When Na3Pb2 (Cmmm) is calculated with DFT (PBEsol) (remark: doubtful: it includes the strain energy of another functional's geometry), the ΔHf is -0.1 eV/atom.
We ran PBE+D3(BJ) on TiPBr (Pmmn) and found that its ΔHf is -1.0 eV/atom.
When GeSiO4 (Pmmm) is calculated with DFT (PBEsol), the ΔHf is -2.3 eV/atom.
We ran PET-OMAD-S (machine-learned potential) on TaNb2W3C5 (Cm) and found that its ΔHf is -0.3 eV/atom.
When MgGaN (P4/nmm) is calculated with DFT (PBE) (remark: doubtful: it includes the strain energy of another functional's geometry), the ΔHf is -0.4 eV/atom.
When TiNbO4 (Cmmm) is calculated with SevenNet-l3i5 (machine-learned potential), the ΔHf is -2.7 eV/atom.
We ran PBE+SOC on PbSn (Pmma) (remark: doubtful: it includes the strain energy of another functional's geometry) and found that its ΔHf is 0.2 eV/atom.
We ran DFT (r2SCAN) on Al2InB3SbAs5 (Cm) and found that its ΔHf is 0.0 eV/atom.
We ran DFT-LDA on InAl2BP4 (P3m1) (remark: doubtful: it includes the strain energy of another functional's geometry) and found that its ΔHf is -0.2 eV/atom.
When Ti3NbCN3 (Cm) is calculated with MACE-MPA-0 (machine-learned potential), the ΔHf is -1.4 eV/atom.
When Bi2Se3 (Pnma) is calculated with DFT (r2SCAN) (remark: doubtful: it includes the strain energy of another functional's geometry), the ΔHf is -0.4 eV/atom. Experiment gives Bi2Se3 (R-3m) a formation enthalpy of -33.45 kcal/mol (298 K, thermochemical measurement).
When K4ZnP2 (R-3m) is calculated with DFT (PBEsol), the ΔHf is -0.4 eV/atom.
When NaLiCa6N2 (P-6m2) is calculated with PBE+D3(BJ) (remark: doubtful: it includes the strain energy of another functional's geometry), the ΔHf is -0.4 eV/atom.
When ScInGa2O6 (P-3m1) is calculated with SevenNet-0 (machine-learned potential), the ΔHf is -2.2 eV/atom.
When GaIn3As4 (R3m) is calculated with DFT (r2SCAN) (remark: doubtful: it includes the strain energy of another functional's geometry), the ΔHf is -0.4 eV/atom.
We ran SevenNet-0 (machine-learned potential) on GdFeO3-type barium zirconium sulfide and found that its ΔHf is -1.8 eV/atom.
When SnGeBi4Te8 (Cm) is calculated with SevenNet-l3i5+D3(BJ) (machine-learned potential), the ΔHf is -0.2 eV/atom.
We ran PBE+D3 on CdHgI4 (P-4m2) and found that its ΔHf is -0.7 eV/atom.
We ran MACE-MPA-0 (machine-learned potential) on an atomically thin sheet of Tl2ClI (Amm2) (thickness 1 layer) (remark: doubtful: it includes the strain energy of another functional's geometry) and found that its ΔHf is -0.9 eV/atom.
When hexagonal lanthanum chloride (P6_3/m) is calculated with PET-OMat-S+D3(BJ) (machine-learned potential), the ΔHf is -2.8 eV/atom. Measurements on it find a formation enthalpy of -1072.2 kJ/mol, or -2.7782 eV/atom (298 K).
When InSe (indium monoselenide) (R3m) is calculated with PBEsol+D3(BJ) (remark: doubtful: it includes the strain energy of another functional's geometry), the ΔHf is -0.4 eV/atom. As measured, it has a formation enthalpy of -118 kJ/mol (powder, 298 K, standard enthalpy from Barin's thermochemical tables).
We ran WC on Al2InGaTe3Se (Immm) and found that its ΔHf is -0.3 eV/atom.
We ran DFT (PBE) on Ge2Sb2Te5 (GST) (Cm) and found that its ΔHf is -0.1 eV/atom. In the lab, Ge2Sb2Te5 (layered tetradymite-like, P-3m1) shows a formation enthalpy of -96.16 kJ/mol, or -0.1107 eV/atom (298 K, silver-saturated, extrapolated from 455-505 K, EMF of galvanic cells).
We ran LAK on MnP-type palladium monogermanide (remark: doubtful: it includes the strain energy of another functional's geometry) and found that its ΔHf is -0.3 eV/atom.
We ran DFT (PBEsol) on Fe6Sn3SiGe2 (P3m1) and found that its ΔHf is -0.1 eV/atom.
When Y2Ga2AlN5 (Cm) is calculated with PET-OMAD-S (machine-learned potential), the ΔHf is -1.0 eV/atom.
We ran DFT (PBEsol) on Ta3VO8 (C222) (remark: doubtful) and found that its ΔHf is -2.7 eV/atom.
We ran SevenNet-l3i5 (machine-learned potential) on InGaS3 (R32) and found that its ΔHf is -0.5 eV/atom.
When TaC (P63/mmc) is calculated with DFT (PBE), the ΔHf is -0.5 eV/atom. In the lab, TaC (Fm-3m) shows a formation enthalpy of -144.1 kJ/mol (compiled thermochemical value).
When ScCu2InO4 (P-3m1) is calculated with DFT (PBE), the ΔHf is -1.7 eV/atom.
When Ti2PdAu (Pmm2) is calculated with DFT (PBEsol), the ΔHf is -0.5 eV/atom.
When Pb2GeSiO8 (C2/m) is calculated with SevenNet-0 (machine-learned potential), the ΔHf is -1.3 eV/atom.